[r²SCAN] HfSn3O8 in Pmmm, Zr substituting for Sn (site 2 of 3), 1 in 6: lattice parameter a = 3.212 Å, cell parameter along the b axis = 6.783 Å, lattice parameter c = 6.789 Å, ⟨d⟩ from the doped site to its 6 NNs = 2.099 Å, relative change in volume per atom = 0.823 %
[MACE-MPA-0 (machine-learned potential)] WC-type MoN in P-6m2, (11-20) surface, 12.8 Å film: surface energy γ = 2.04 J m⁻²
[PBEsol] Mg3H2Cl4 in I4/mmm, (100) surface, 7.3 Å film: E_vac − E_CBM = 2.96 eV
[PBE0@PBE] Sr4Se3S in Pm-3m: theoretical widest band gap in the vicinity of the Fermi level = 3.932 eV, theoretical energy gap between occupied and unoccupied states = 3.932 eV
[revTPSS] Hf2CN in R-3m, neutral Hf vacancy, 28-atom cell: density of electronic states g(E) within roughly 0.4 eV on either side of the Fermi level = 0.153 states/eV per atom
[r²SCAN] ordered Sc0.4In0.4Al0.2N in C2/m, monoclinic, (100) slab, film 9.1 angstroms in thickness: surface energy γ = 2.75 J m⁻²
[vdW-DF-C09] LiNiVO4 in Cmcm, orthorhombic, lead on the lithium site (Pb_Li), 1 out of 4: total magnetic moment per cell = 7 μ_B, maximum site-projected spin moment = 1.433 μ_B
[r2SCAN+D3(BJ)] PtTe2 in P-3m1, trigonal, neutral tellurium-on-platinum antisite (Te_Pt), 27 atoms/cell: average outward displacement of the defect's nearest neighbors = 0.248 Å, greatest distance moved by any host atom = 0.249 Å
[LDA (VWN)] Ti2NbAl3 in P-3m1, (10-10) surface, 15.6 Å film (remark: doubtful: it includes the strain energy of another functional's geometry): surface energy γ = 2.17 J m⁻²
[optB88-vdW] Bi3SbSeTe5 in Cm, monoclinic, two-dimensional crystal, 2-layer-thick film: hole conductivity effective mass (directional harmonic mean) = 0.289 mₑ
[PET-OMat-S (machine-learned potential)] ordered Si0.125Ge0.875 in P3m1, trigonal, neutral germanium vacancy (V_Ge) (site 3 of 7), supercell size: 72 atoms, chemical potential limit: Si-rich: formation energy E_f = 2.56 eV
[MACE-MPA-0 (machine-learned potential)] ordered In0.5Ga0.5As0.5Sb0.5 in Pmm2, orthorhombic, silicon on the gallium site (Si_Ga), 1 out of 8: ΔE_sub = 1.03 eV
[SevenNet-l3i5 (machine-learned potential)] Ni in Fm-3m, cubic, (001) slab, film 6.9 angstroms in thickness: surface energy γ = 2.29 J m⁻²; vs experimental value: Ni (Fm-3m): mean surface energy = 1.73 J/m²
[LDA] TiMoS3Se in P3m1, trigonal (remark: doubtful): density of electronic states g(E) within roughly 0.4 eV on either side of the Fermi level = 0.267 states/eV per atom
[optB88-vdW] Si2CN4 in Aea2, (100) surface, 8.3 Å film (remark: doubtful: it includes the strain energy of another functional's geometry): surface energy γ = 1.43 J m⁻²
[r²SCAN] GaInAlN3 in C2/m, monoclinic, (100) slab, film 22.5 angstroms in thickness: IP = 6.73 eV
[PBEsol] rock salt HfN: ν_H = 0.257, polycrystalline longitudinal sound velocity = 6.070 km/s, transverse wave speed c_T in a polycrystalline solid = 3.469 km/s, Debye temperature Θ_D from the average sound velocity = 511.1 K; vs experimental value: Poisson's ratio = 0.28 (sound velocity), Debye temperature = 421 K (B1, calorimetric, computed per mole of metal atoms only, low-temperature specific heat)
[r²SCAN] RuPd2NiGe2 in P-4m2, tetragonal, (001) slab, film 13.0 angstroms in thickness: work function = 4.67 eV
[MACE-MPA-0 (machine-learned potential)] SiO2 in I-4, tetragonal (remark: doubtful): formation energy from the elements = -2.98 eV atom⁻¹; vs experimental value: SiO2 (alpha quartz, P3121): formation enthalpy = -910.94 kJ/mol, or -3.1471 eV/atom
[rev-vdW-DF2] In2S2Se in C2: formation energy from the elements = -0.60 eV atom⁻¹
[r²SCAN] AlBNP in P3m1, (11-20) surface, 6.3 Å film: theoretical VBM–CBM gap = 2.25 eV
[PBEsol] CoNi4Al3Si2 in Amm2, orthorhombic: volume = 11.2 Å3/atom
[PBE] TiTaRe2 in Fm-3m, cubic: lattice parameter a = 6.325 Å
[r²SCAN] Cu2WP2Cl2, two-dimensional crystal: lattice parameter a = 7.376 Å, cell parameter along the b axis = 8.135 Å, height difference Δz between the highest and lowest atoms = 2.762 Å